Simulation summary

crystal & space group & case & theory & remark & result & experiment \\
\hline
cubic MnRh$_2$Ga & Fm$\bar{3}$m & uniaxial ε_[001] = +1.5%, ε$_⊥$ = 0 & DFT-PBEsol & without LO-TO splitting & highest zone-center phonon 235 cm-1 & - \\
Al6P5As & P-4m2 & -1.6% uniaxial strain along [001] & DFT-HSE06 & - & theoretical smallest direct gap 2.096 eV & - \\
orthorhombic LaZnAl & Imma & - & PET-OMAD-S (machine-learned potential) & - & volume 20.6 Å³/atom & - \\
trigonal Li$_2$TiF$_6$ & P$\bar{3}$1m & shear strain of +1.12% between the [0001] and [1$\bar{1}$00] directions & optB88-vdW & - & theoretical band gap 4.67 eV & - \\
tetragonal InTaO$_4$ & I4$_1$/a & cell parameters taken from BiTaO$_4$ & GW (G₀W₀@HSE06) & - & theoretical band gap 3.88 eV & - \\
monoclinic AuAg$_2$ & C2/m & (001) in-plane biaxial strain of -2.25% & EAM (force field) & - & volume 16.7 Å³/atom & - \\
AcTlSe2 & R-3m & - & DFT-r2SCAN & - & static dielectric constant 19.9 & - \\
CaO & - & -3% axial strain in the [110] direction & rigid-ion Morse (force field) & - & volume 13.4 Å³/atom & unstrained CaO (Fm-3m): volume 13.92 Å³/atom (298 K, diffraction) \\
tetragonal MgLaPd$_2$Si & I$\bar{4}$m2 & cell parameters taken from MgLaPd$_2$Ga & DFT-HSE06 & - & density of states within about 0.2 eV of the Fermi level 0.549 states/eV per atom & - \\
monoclinic K$_2$ZnZrS$_4$ & P2/m & - & DFT-HSE06 & - & mean distance from the Zn site to its 6 nearest neighbours 2.625 Å & - \\
rhombohedral ordered Ga$_{0.25}$Al$_{0.75}$N & R$\bar{3}$m & - & DFT-HSE06 & - & theoretical smallest direct gap 5.357 eV & Ga0.25Al0.75N (alloy, wurtzite, P63mc): band gap 5.25 eV (film, 300 K, deep-UV photoluminescence) \\
rhombohedral SrCdSn$_2$O$_6$ & R3 & - & DFT-PBEsol & - & static dielectric constant 19.4 & - \\
orthorhombic Ga$_3$SbNAs$_3$ & Pmm2 & cell parameters taken from Ga$_3$AlNAs$_3$ & PET-OMat-S (machine-learned potential) & - & lowest optical phonon at the zone centre (negative if imaginary) -51.51 cm⁻¹ & - \\
orthorhombic ordered Ba$_{0.25}$Ca$_{0.75}$O & Cmmm & - & MACE-MPA-0 (machine-learned potential) & - & highest zone-centre vibration of the computed cell 462.5 cm⁻¹ & - \\
Ti3Al & Pmmn & - & DFT-PBEsol & - & transverse speed of sound in a polycrystal 3.845 km/s; elastic Debye temperature 504.0 K & Ti3Al (P63/mmc): Debye temperature 495 K (polycrystal, calorimetric, specific heat) \\
cubic RhSi$_2$ & Fm$\bar{3}$m & - & DFT-HSE06 & - & bulk modulus 177 GPa & - \\